{"compound": "Sn2OH2", "space_group": "C2/m, #12", "method": "r2SCAN", "calculated energy gap [eV]": 0.58}
{"compound": "Cs6OCl4", "space_group": "R-3c, #167", "system": "biaxial ε∥ = -2%, (0001) plane", "method": "HSE06", "calculated min. direct gap [eV]": 3.167}
{"compound": "L11 PtCu", "method": "LDA", "average Fermi velocity [10⁵ m/s]": 7.495}
{"compound": "SiGe", "space_group": "R-3m, #166", "method": "PBEsol", "calculated min. direct gap [eV]": 0.461}
{"compound": "wurtzite cadmium selenide", "system": "at a pressure of 2 GPa", "method": "PBEsol", "calculated min. direct gap [eV]": 0.645, "experiment": "CdSe (P63mc) at ambient pressure: band gap 1.73 eV (bulk)"}
{"compound": "WMo4C5", "space_group": "Amm2, #38", "system": "biaxial ε∥ = +0.8%, (001) plane", "method": "PBEsol", "first-shell W bond distance (max.) [angstrom]": 2.190, "strain perpendicular to the (001) plane [%]": -0.489}
{"compound": "RhPtAl2", "space_group": "P4/mmm, #123", "method": "PBEsol", "average DOS within approximately ±0.2 eV of the Fermi level [states/eV per atom]": 0.397, "average Fermi velocity [10⁵ m/s]": 6.242}
{"compound": "TiSi3O8", "space_group": "I-42d", "system": "I-4 order", "method": "PBEsol", "mean atomic volume [Å^3/atom]": 18.6}
{"compound": "GeSc4Te7", "space_group": "P-3m1, #164", "method": "optB88-vdW", "mean atomic volume [Å^3/atom]": 29.9}
{"compound": "fluorite calcium fluoride", "method": "r2SCAN+D3(BJ)", "remark": "doubtful", "wavenumber of the lowest-lying optical phonon at the Brillouin zone centre (negative if imaginary) [cm-1]": 280.7}
{"compound": "MgZnO2", "space_group": "P-4m2, #115", "method": "rigid-ion Morse (force field)", "mean atomic volume [Å^3/atom]": 11.9}
{"compound": "TaNbRu5Co", "space_group": "Immm, #71", "system": "+1.5% [100] uniaxial strain", "method": "PBEsol", "calculated energy gap [eV]": 0.00}
{"compound": "ScZnInO4", "space_group": "R3m", "system": "+3% biaxial strain in the (0001) plane", "method": "PBEsol", "strain perpendicular to the (0001) plane [%]": -2.741}
{"compound": "HfTa4NbC6", "space_group": "P3m1, #156", "method": "r2SCAN", "average DOS within approximately ±0.4 eV of the Fermi level [states/eV per atom]": 0.292}
{"compound": "Mg3ZnO4", "space_group": "Cmmm, #65", "method": "PET-OMat-S (machine-learned potential)", "remark": "without LO-TO splitting", "highest-frequency Γ mode without LO–TO splitting [cm-1]": 546}
{"compound": "ZrSiO4", "space_group": "P312", "method": "PBE", "E_f [eV atom⁻¹]": -2.98, "experiment": "ZrSiO4 (tetragonal, I41/amd): formation enthalpy -1990 kJ/mol"}
{"compound": "Pb5STe4", "space_group": "I4/mmm, #139", "system": "ε_biax = +1.5% in the (001) plane, all other strains zero", "method": "GFN1-xTB (tight binding)", "energy difference ΔE with respect to the unstrained lattice [meV/atom]": 10.16, "mean in-plane normal stress in the tension-positive convention [GPa]": 3.699}
{"compound": "WNb2", "space_group": "P-3m1, #164", "system": "biaxial ε∥ = -0.5%, (0001) plane", "method": "LDA", "average DOS within approximately ±0.2 eV of the Fermi level [states/eV per atom]": 0.928}
{"compound": "Sn3Si", "space_group": "P-4m2", "system": "-3% biaxial strain in the (100) plane", "method": "PBE", "length of lattice vector c [angstrom]": 6.181, "mass per unit volume [g cm⁻³]": 5.153, "average nearest-neighbor distance [angstrom]": 2.678, "distance from tin to the closest atom in its first coordination shell [angstrom]": 2.625, "first-shell Sn bond distance (max.) [angstrom]": 2.811, "strain perpendicular to the (100) plane [%]": 2.262}
{"compound": "K2Ge2Cl3Br3", "space_group": "P-4m2", "method": "PBEsol", "E_f [eV atom⁻¹]": -1.23}
{"compound": "alpha-MnTe", "space_group": "P63/mmc", "method": "PBE", "remark": "not the ground state", "mean atomic volume [Å^3/atom]": 22.8, "experiment": "volume 25.25 Å³/atom (diffraction)"}
{"compound": "TiAsCl", "space_group": "P3m1", "system": "+2% biaxial strain in the (0001) plane", "method": "HSE06", "calculated energy gap [eV]": 1.49}
{"compound": "Sc2InN3", "space_group": "P-3m1, #164", "system": "constrained to the Sc2GaN3 lattice", "method": "PBEsol", "static dielectric constant": 31.6}
{"compound": "TiTaSi4", "space_group": "P2_1/m, #11", "method": "PBEsol", "mean atomic volume [Å^3/atom]": 14.3}
{"compound": "magnesium oxide (MgO)", "space_group": "Pm-3n, #223", "method": "PBEsol", "mass per unit volume [g cm⁻³]": 2.303, "average nearest-neighbor distance [angstrom]": 1.975, "cell length a [angstrom]": 5.587, "minimum nearest-neighbour distance for Mg [angstrom]": 1.975, "experiment": "MgO (Fm-3m): density 3.581 g/cm³"}
{"compound": "wurtzite aluminum phosphide", "space_group": "P6_3mc, #186", "system": "biaxial ε∥ = -3.6%, (11-20) plane", "method": "r2SCAN", "strain perpendicular to the (11-20) plane [%]": 2.791}
{"compound": "Zr4Se3Te5", "space_group": "Pm, #6", "method": "rev-vdW-DF2", "mass per unit volume [g cm⁻³]": 6.002, "average nearest-neighbor distance [angstrom]": 2.790, "cell length a [angstrom]": 6.616, "b [angstrom]": 3.827, "length of lattice vector c [angstrom]": 13.55, "β (conventional cell) [deg]": 90.17}
{"compound": "Ta3NbV2N6", "space_group": "P321, #150", "system": "biaxial ε∥ = -1.6%, (0001) plane", "method": "PBEsol", "cell length a [angstrom]": 5.020, "length of lattice vector c [angstrom]": 5.660, "mass per unit volume [g cm⁻³]": 11.05, "average nearest-neighbor distance [angstrom]": 2.029, "distance from vanadium to the closest atom in its first coordination shell [angstrom]": 2.083, "first-shell V bond distance (max.) [angstrom]": 2.093}
{"compound": "FeZnTe2", "space_group": "P-4m2, #115", "system": "biaxial ε∥ = +1.2%, (001) plane", "method": "rev-vdW-DF2", "calculated energy gap [eV]": 0.00}
{"compound": "TaNbO5", "space_group": "C2/m, #12", "system": "C2/m ordering, 100% unlike pairs", "method": "r2SCAN", "E_f [eV atom⁻¹]": -2.89}
{"compound": "cubic zirconium nitride", "system": "biaxial ε∥ = +3%, (001) plane", "method": "SCAN", "mean atomic volume [Å^3/atom]": 12.6, "experiment": "unstrained ZrN (Fm-3m): volume 11.99 Å³/atom (diffraction)"}
{"compound": "AsNi2SbO6", "space_group": "R3m", "system": "on the lattice of AsMn2SbO6", "method": "PBEsol", "calculated energy gap [eV]": 0.00}